Computed values

At the r2SCAN meta-GGA level, hexagonal Co6MoV (P-6m2, hexagonal) shows a N_3d(EF) of V in states/(eV·V atom) of 0.18, a N_4d(EF) of Mo in states/(eV·Mo atom) of 0.24 and a N_3d(EF) of Co in states/(eV·Co atom) of 0.31.

According to r2SCAN shifted to the HSE06 gap, trigonal LaFr3Sb2O6 (P-3m1, trigonal) has a n⊥c (λ = 589 nm) of 1.99 and a refractive index at 589 nm for light polarized along c of 1.91.

According to r2SCAN+U, CeGdAl2O6 (Imm2) has an opposite-spin valence band edge below the VBM of 2.57 eV and an E_CBM(opposite spin) − E_CBM of 0.16 eV.

At the r2SCAN+rVV10 level, monoclinic Eu2(C4O4)2(C2O4)·4H2O (P2_1/c, monoclinic) shows a C46 of -3.9 GPa.

At the HSE06 hybrid DFT level, cubic calcium copper titanate (Im-3, cubic) shows a calculated Eg (direct) of 3.33 eV. Measurements on it find a smallest direct gap of 2.2 eV (powder, optical absorption at room temperature).

At the r2SCAN shifted to the HSE06 gap level, monoclinic W2ErLiO8 (P2/c, monoclinic) (remark: 4f levels left out) shows a lowest photon energy with direct absorption coefficient α_dir ≥ 1 μm⁻¹ of 5.28 eV, a calculated absorption onset relative to the band gap of 0.18 eV, a lowest photon energy with direct absorption coefficient α_dir ≥ 10 μm⁻¹ of 5.34 eV, a coefficient of direct absorption for 589 nm light of 0.00 per μm and an ideal solar cell efficiency η (thickness L = 0.5 μm, direct absorption) of 0.0 %.

At the r2SCAN meta-GGA level, rhombohedral Hf4CaS8 (R-3m, rhombohedral) shows a plasma frequency ωp of 3.10 eV, a Fermi-surface rms average of vF of 5.18 ×10⁵ m/s, a bulk resistivity × electron mean free path of 27.2 ×10⁻¹⁶ Ω m², a minimum plasma frequency of 1.34 eV, a maximum plasma frequency of 3.68 eV and a product of resistivity and electron mean free path along the most favourable axis of 19.5 ×10⁻¹⁶ Ω m².

According to r2SCAN meta-GGA, NbON (C2/m) has an average Bader volume of Nb of 9.9 Å³, an average Bader volume of O of 15.2 Å³ and an average Bader volume of N of 14.9 Å³.

At the r2SCAN meta-GGA level, monoclinic AlGa3Zr3 (C2/m, monoclinic) (remark: metallic, and in good metals electrons carry most of the heat) shows a K/μ of 1.56, a longitudinal acoustic velocity of 5.86 km/s, a shear sound velocity of 3.44 km/s, a mean sound velocity vm of 3.82 km/s, a Debye temperature (ΘD) of 429 K and an amorphous limit of the lattice thermal conductivity of 1.0 W m-1 K-1.

At the r2SCAN meta-GGA level, monoclinic LuAM shows a K/μ of 2.00, a longitudinal acoustic velocity of 5.72 km/s, a shear sound velocity of 3.14 km/s, a mean sound velocity vm of 3.50 km/s, a Debye temperature (ΘD) of 444 K and an amorphous limit of the lattice thermal conductivity of 1.2 W m-1 K-1.

At the HSE06 hybrid DFT level, monoclinic InCo4O8 (C2/m, monoclinic) shows a calculated energy band gap of 2.18 eV.

According to r2SCAN+rVV10, KCuInCl6 (C2) has a distance between the nearest copper and chlorine atoms of 2.30 Å, a distance between the nearest indium and chlorine atoms of 2.45 Å and a distance between the nearest potassium and chlorine atoms of 3.07 Å.